First-principles data

PbNiPdF6 (space group P21) by r2SCAN+U => formation energy -2.04 eV per atom
B3 Be1 Cr2 (space group P6_3/mmc, No. 194) by DFT-r2SCAN => shear modulus 205 GPa, Young's modulus 486 GPa
UW3N6 (space group P63/mcm) by DFT-r2SCAN => calculated band gap 0.00 eV
Cs2 I6 Mn1 (space group Fm-3m, No. 225) by r2SCAN+U+rVV10 => formation energy -1.05 eV per atom
Ni1 Ru1 Se4 (space group P2_1/c, No. 14) by a study of an altermagnet's splitting in HSE06 (with r2SCAN's k-mesh correction) (remark: from a coarse k-mesh) => mean altermagnetic splitting in HSE06 0.080 eV
pyrite-type PtP2 by DFT-r2SCAN => formation energy -0.79 eV per atom
B2 C6 Li1 Y1 (space group P-6m2, No. 187) by DFT-r2SCAN => magnetic moment 0.00 μB per atom
WC-type OsB, spin-paired calculation by DFT-r2SCAN => formation energy -0.26 eV per atom
Ba1 Mn2 N2 (space group P-3m1, No. 164) by r2SCAN+rVV10 => formation energy -0.63 eV per atom
Br2 I1 Si1 (space group C2/m, No. 12) by r2SCAN+D4 => volume 37.7 Å³ per atom
S1 Sc1 Se1 Y1 (space group P3m1, No. 156) by DFT-PBE => bulk modulus 85 GPa
In5 Ni9 Sc2 Ti3 (space group C2, No. 5) by DFT-r2SCAN => calculated band gap 0.00 eV
Nb1 Ni1 O6 Sr2 (space group P4/m, No. 83) by DFT-r2SCAN => volume 12.1 Å³ per atom
CaOs2Si2 (space group I4/mmm) by DFT-r2SCAN => density 9.33 g/cm³, cohesive energy 6.12 eV/atom, states at Fermi level 0.43 per eV per atom
Be1 Li1 O4 P1 (space group I-4, No. 82) by DFT-r2SCAN => shear modulus 54.4 GPa, Young's modulus 133 GPa
Al2 Cu1 Hf5 (space group I4/mcm, No. 140) by DFT-r2SCAN => largest atomic moment 0.31 μB, magnetisation 0.20 T, size of the spin polarisation at Fermi level 14 %, lead of parallel spins over the best other order 9 meV per magnetic atom
F7 Sb1 Yb2 (space group Cmcm, No. 63) by DFT-PBE => volume 14.9 Å³ per atom
Bi1 Cs1 Te2 (space group P-3m1, No. 164) by r2SCAN+rVV10 => volume 40.6 Å³ per atom
Cu2 F2 O1 (space group Fddd, No. 70) by a test of r2SCAN's magnetic order (no splitting calculated) => mean altermagnetic splitting in HSE06 0.000 eV
triclinic NaCrF3 by DFT-r2SCAN => largest atomic moment 3.08 μB, magnetisation 0.00 T, lead of parallel spins over the best other order -1 meV per magnetic atom
Cl6 Hg1 K2 (space group Fm-3m, No. 225) by DFT-PBE => density 3.17 g/cm³, energy above competing phases 127 meV/atom, cohesive energy 2.15 eV/atom, states at Fermi level 0.82 per eV per atom
Cl2 F5 In2 Rb1 (space group I4/mmm, No. 139) by DFT-HSE06 => calculated least direct gap 3.21 eV
Ag1 Mg2 (space group I4/mcm, No. 140) by DFT-r2SCAN => volume 20.4 Å³ per atom
Au1 Br2 Rb1 (space group I4/mcm, No. 140) by DFT-r2SCAN => magnetic moment 0.00 μB per atom
Au4 Nd1 Sb12 (space group Im-3, No. 204) by DFT-r2SCAN => bulk modulus 68 GPa
Au1 O6 Ra2 Y1 (space group Fm-3m, No. 225) by DFT-r2SCAN => density 9.08 g/cm³, energy above competing phases -24 meV/atom, cohesive energy 5.00 eV/atom
O6 Os1 Sr2 Zn1 (space group I4/m, No. 87) by DFT-r2SCAN => largest atomic moment 0.90 μB, magnetisation 0.19 T, size of the spin polarisation at Fermi level 100 %, lead of parallel spins over the best other order 24 meV per magnetic atom
Au5 In1 K3 (space group Imma, No. 74) by DFT-PBE => density 8.31 g/cm³, energy above competing phases -4 meV/atom, cohesive energy 2.57 eV/atom, states at Fermi level 0.29 per eV per atom
B6 Ca2 Ir9 (space group P6/mmm, No. 191) by DFT-r2SCAN => density 13.26 g/cm³, cohesive energy 6.72 eV/atom, states at Fermi level 0.27 per eV per atom
Au2 Br1 Cl5 Cs2 (space group Cmmm, No. 65) by r2SCAN with spin-orbit coupling => spin splitting at the valence edge in r2SCAN 0.000 meV, Rashba coefficient of the valence edge in r2SCAN 0.00 eV Å, spin splitting at the conduction edge in r2SCAN 0.000 meV, Rashba coefficient of the conduction edge in r2SCAN 0.00 eV Å, valley splitting of the valence edge in r2SCAN 0.000 meV
cubic perovskite NaZnF3 by DFT-PBE => formation energy -2.42 eV per atom; vs observed: NaZnF3 (Pnma): formation enthalpy -1344 kJ/mol (powder, 298 K, solution calorimetry in nitric acid)
Al2 Pd3 Sr1 (space group P6/mmm, No. 191) by DFT-r2SCAN => magnetic moment 0.00 μB per atom